{"compound": "KMnSb", "space_group": "P4/nmm, tetragonal", "method": "r2SCAN+rVV10", "net magnetic moment μ [μB per atom]": 0.00}
{"compound": "KCdF3", "space_group": "P4/mbm", "system": "gap: HSE06, wavelength: 589, thickness: 500", "method": "r2SCAN with independent particles and HSE06's gap", "ion-clamped dielectric constant within the independent-particle approximation (IPA)": 2.19}
{"compound": "SrSn2As2", "space_group": "R-3m, rhombohedral", "system": "temperature: 600, doping: 20", "method": "r²SCAN", "n-type S²σ along the optimal axis normalised to the polycrystalline value": 1.31}
{"compound": "1T-TiSe2", "space_group": "P-3m1", "expt.": "volume 21.60 Å³/atom (diffraction)", "method": "r2SCAN+rVV10", "volume per atom [Å3/atom]": 22.1}
{"compound": "Ba2N", "space_group": "R-3m, rhombohedral", "method": "GGA-PBEsol", "mass density [g/cc]": 4.80, "D(EF) [per eV per atom]": 0.80}
{"compound": "CaPtGe", "space_group": "P2_13, cubic", "method": "phonons alone in PBEsol, at 300 K", "electron mean free path at 300 K [nm]": 9.7}
{"compound": "MgGaAlSe4", "space_group": "I-4, tetragonal", "method": "r2SCAN+rVV10", "volume per atom [Å3/atom]": 25.1}
{"compound": "M-type YTaO4", "expt.": "YTaO4 (phase not stated): density 7.5 g/cm³ (Nb-activated phosphor)", "method": "r2SCAN+rVV10", "mass density [g/cc]": 7.61, "signed distance to the hull of all other phases (positive above) [meV per atom]": -68, "cohesive energy per atom [eV/atom]": 7.63}